{"formula": "hexagonal SrAuBi", "sg": "P63/mmc", "case": "(10-10) biaxial strain, ε = +1%", "experiment": "unstrained SrAuBi (P63/mmc): a = 4.792, c = 8.674 Å (295 K, X-ray diffraction)", "xc": "PBE", "c [Å]": 8.987, "crystallographic density Dx [g/cm3]": 8.752, "avg. NN distance rNN [Å]": 3.078, "shortest center-to-vertex distance in the Bi coordination polyhedron [Å]": 2.827, "maximum distance from Bi to its first-shell neighbors [Å]": 2.835, "εzz (z normal to the (10-10) plane) [%]": -0.676}
{"formula": "NbSnSe4", "case": "nanosheet", "xc": "LDA", "density of states N(E) averaged over approximately EF ± 0.2 eV [states/eV per atom]": 0.435}
{"formula": "monoclinic ReMoS2Se2", "sg": "Pm", "xc": "PBE+D3(BJ)", "formation enthalpy [eV/atom]": -0.57}
{"formula": "hexagonal Ta2NbP3", "sg": "P-6", "xc": "PET-OMat-S (machine-learned potential)", "remark": "without LO-TO splitting", "highest-frequency Γ mode without LO–TO splitting [cm⁻¹]": 406}
{"formula": "monoclinic InGa2AlAs4", "sg": "Cm", "xc": "LDA", "calculated lowest direct band-gap energy E_dir [eV]": 0.492}
{"formula": "hexagonal Mn6IrNi", "sg": "P-6m2", "xc": "MACE-MPA-0 (machine-learned potential)", "G_Hill [GPa]": 101.8, "E_Hill [GPa]": 249.6, "elastic tensor component C11 [GPa]": 337.5, "elastic tensor component C12 [GPa]": 96.99, "elastic tensor component C13 [GPa]": 44.38, "elastic tensor component C33 [GPa]": 324.8}
{"formula": "2H-CuGaO2", "case": "(11-20) biaxial strain, ε = -0.5%", "xc": "LDA", "εzz (z normal to the (11-20) plane) [%]": 0.410}
{"formula": "Pt2Si", "sg": "P-62m", "case": "+2.4% biaxial strain in the (0001) plane", "experiment": "unstrained Pt2Si (I4/mmm): volume = 15.49 Å³/atom (diffraction)", "xc": "PW91", "mean atomic volume [Å³/atom]": 15.1}
{"formula": "trigonal GaY2H9", "sg": "P-3m1", "xc": "SCAN", "calculated lowest direct band-gap energy E_dir [eV]": 2.894}
{"formula": "orthorhombic LiCuO", "sg": "Cmcm", "experiment": "LiCuO (I4/mmm): formation enthalpy = -391.9 kJ/mol (powder, 298 K, oxide melt drop solution calorimetry)", "xc": "SevenNet-l3i5 (machine-learned potential)", "formation enthalpy [eV/atom]": -1.10}
{"formula": "α-SnSe", "sg": "Pnma", "case": "shear strain of +2.25% between the [001] and [100] directions", "experiment": "unstrained SnSe (orthorhombic (GeS-type, Pnma)): smallest direct gap = 1.07 eV (single crystal, 20 K, photoreflectance)", "xc": "GW (G₀W₀@PBE)", "calculated lowest direct band-gap energy E_dir [eV]": 0.985}
{"formula": "trigonal WMoSSe3", "sg": "P3m1", "xc": "GFN1-xTB (tight binding)", "mean atomic volume [Å³/atom]": 18.7}
{"formula": "monoclinic Li4SiGeO6", "sg": "Cm", "case": "+1.2% uniaxial strain parallel to [001]", "xc": "rigid-ion Morse (force field)", "E_strain [meV per atom]": 0.530, "longitudinal stress in uniaxial tension (+) or compression (−) [GPa]": 1.345}
{"formula": "B11 TiCu", "case": "+2.25% equibiaxial strain in (001), other strain components zero", "xc": "PBEsol", "calculated band gap Eg [eV]": 0.00}
{"formula": "tetragonal Pb2ScNbO6", "sg": "P4/mmm", "experiment": "Pb2ScNbO6 (alloy, Pm-3m): band gap = 3.2 eV (optical absorption edge)", "xc": "LDA", "calculated lowest direct band-gap energy E_dir [eV]": 1.394}
{"formula": "monoclinic MgV2O6", "sg": "C2/m", "xc": "GLLB-SC", "hole eff. mass (directional harmonic avg.) [m₀]": 3.120}